DFT results

Formula; Symmetry; System; Method; Remark; Result; experimental value
NiAl; R-3m; Au substituting for Ni, under +1.6% of biaxial strain in the (0001) plane ({111} on the underlying cubic axes), 1 in 16; GGA-PBEsol; -; electronic DOS in a window of about ±0.4 eV centered on the Fermi energy 0.489 states/eV per atom; -
rocksalt SnTe; No. 225; -; HSE06 hybrid DFT; -; calculated electronic gap between occupied and empty levels 0.140 eV; -
intermetallic CsRb; No. 221; -; GGA-PBE; -; volume per atom 102.6 Å^3/atom; -
BaS2; Cmcm; (001) surface, 15.0 Å film; RPBE; -; CBM depth below vacuum 2.76 eV; -
MgZnO2; R-3m; neutral Mg vacancy, 28-atom cell, from the pure elements; PET-OMat-S (machine-learned potential); -; defect formation enthalpy ΔHf 6.89 eV; -
Nb4SeSTe6; -; 2D sheet; DFT-LDA; doubtful; workfunction 5.34 eV; -
intermetallic Ag2CoSn(100) surface; No. 129; 6.1 Å film; GGA-PBE; -; electronic DOS in a window of about ±0.2 eV centered on the Fermi energy 0.878 states/eV per atom; -
Mg2Zn3Cd3O8 (magnesium zinc cadmium oxide); No. 6; -; GGA-PBEsol; -; formation energy from the elements -1.59 eV atom⁻¹; -
Hf2CN(010) surface; No. 59; 9.1 Å film; DFT-LDA; -; electronic DOS in a window of about ±0.2 eV centered on the Fermi energy 0.147 states/eV per atom; -
La2FeCoSi2 (lanthanum iron cobalt silicide); No. 115; gold substituting for cobalt (Au_{Co}), 1 in 4; r2SCAN meta-GGA; doubtful: the average over energy may be far from the value at the Fermi level itself, and can even change the other way; electronic DOS in a window of about ±0.4 eV centered on the Fermi energy 0.458 states/eV per atom; -
Zn4Li4AsP3; No. 215; aluminum substituting for zinc (Al_{Zn}), 1 in 8; DFT-LDA; -; "a-axis length 5.667 Å; mean dopant–neighbour distance over the 10 closest atoms 2.707 Å; lattice volume change on a per-atom basis 0.600 %"; -
Al4P3Sb; No. 160; germanium substituting for phosphorus (Ge_{P}) (site 1 of 3), 1 in 12; r2SCAN meta-GGA; doubtful: the moment doesn't fit the electron count, so bands are partly filled on this k-mesh; "cell spin magnetic moment 0.541 μB; maximum spin magnetic moment on a single atom 0.058 μB"; -
alpha-In2CdSe4; -; neutral interstitial fluorine (F_{i}), 28-atom cell, from the pure elements; GGA-PBEsol; -; defect formation enthalpy ΔHf -1.57 eV; -
intermetallic ZrCo2; No. 227; nickel substituting for cobalt (Ni_{Co}), 1 in 16; GGA-PBEsol; -; "a-axis length 6.799 Å; mean dopant–neighbour distance over the 6 closest atoms 2.415 Å; lattice volume change on a per-atom basis 0.132 %"; -
HfTiO4 (hafnium titanium oxide); No. 119; (100) face, 5.8 Å film; PET-OMat-S (machine-learned potential); -; surface formation energy 0.76 J/m²; -
InAl5N6; Pm; -; GGA-PBE; -; average distance d_avg from Al to the 4 nearest atoms 1.923 Å; -
intermetallic TiAg; No. 12; -; PET-MAD-S 1.6 (machine-learned potential); -; volume per atom 17.0 Å^3/atom; TiAg (P4/mmm): volume = 17.17 Å³/atom (diffraction)
ZrTiO4 (zirconium titanium oxide); No. 31; aluminum substituting for titanium (Al_{Ti}), 1 in 4; GGA-PBE; -; "cell spin magnetic moment 1 μB; maximum spin magnetic moment on a single atom 0.180 μB"; -
AlGa2In2P4As; No. 8; -; PET-OMat-S+D3(BJ) (machine-learned potential); -; "polycrystalline longitudinal sound velocity 5.319 km s⁻¹; transverse wave speed cT in a polycrystalline solid 2.973 km s⁻¹; Debye temperature (elastic) 348.3 K"; -
ZnMg3Si4O12; No. 5; -; GGA-PBE; doubtful: it includes the strain energy of another functional's geometry; mixing enthalpy with respect to C2/c MgSiO3 and C2/c ZnSiO3 4.219 meV atom⁻¹; -
La4N2S3; Pnnm; (100) surface, 10.2 Å film; GGA-PBE; doubtful: the cells may differ in a second way, such as a distortion that only some of them made, so their differences needn't come from the stated change; ionization energy 4.26 eV; -
AlCu; -; (11-20) film, about 8 Å thick ({110} on the underlying cubic axes); r2SCAN meta-GGA; doubtful; electronic DOS in a window of about ±0.2 eV centered on the Fermi energy 0.461 states/eV per atom; -
WMoTe4; Cm; sheet, 2 layers; r2SCAN+rVV10; -; cleavage energy 0.36 J/m²; -
AlSb; F-43m; -; HSE06@PBE; -; calculated VBM–CBM gap 1.82 eV; band gap = 1.6 eV
wurtzite MgTe(11-20) surface; -; 6.8 Å film; PBE0@PBE; -; calculated VBM–CBM gap 4.16 eV; bulk MgTe (β, wurtzite, P63mc): band gap = 3.49 eV (direct)
Hf5ZrN6 (hafnium zirconium nitride); No. 12; (100) face, 6.8 Å film; r2SCAN meta-GGA; doubtful; workfunction 2.13 eV; -
GaF3; R-3c; neutral Cu interstitial, 32-atom cell, F-rich; MS2; doubtful: it includes the strain energy of another functional's geometry; defect formation enthalpy ΔHf 3.43 eV; -
intermetallic MnFe6(100) surface; No. 12; 13.3 Å film; GGA-PBE; -; "mean nearest-neighbor separation 2.439 Å; slab thickness d between the centres of the outermost atoms 12.49 Å; shortest nearest-neighbor distance 2.385 Å"; -
In6AlGaSe8; P-42m; -; PET-OMAD-S (machine-learned potential); -; formation energy from the elements -0.48 eV atom⁻¹; -
Sc2GaN3 (scandium gallium nitride); No. 164; silicon substituting for gallium (Si_{Ga}), 1 in 4; GGA-PBEsol; -; "calculated width of the largest electronic gap close to EF 0.437 eV; calculated electronic gap between occupied and empty levels 0.000 eV"; -
intermetallic MgTiNi2Bi2; No. 160; -; MACE-MPA-0 (machine-learned potential); without LO-TO splitting; highest phonon wavenumber at q = 0 (without LO–TO splitting) 204 cm⁻¹; -
BiCdS2Br(100) surface; No. 12; 13.3 Å film; r2SCAN meta-GGA; -; surface formation energy 0.38 J/m²; -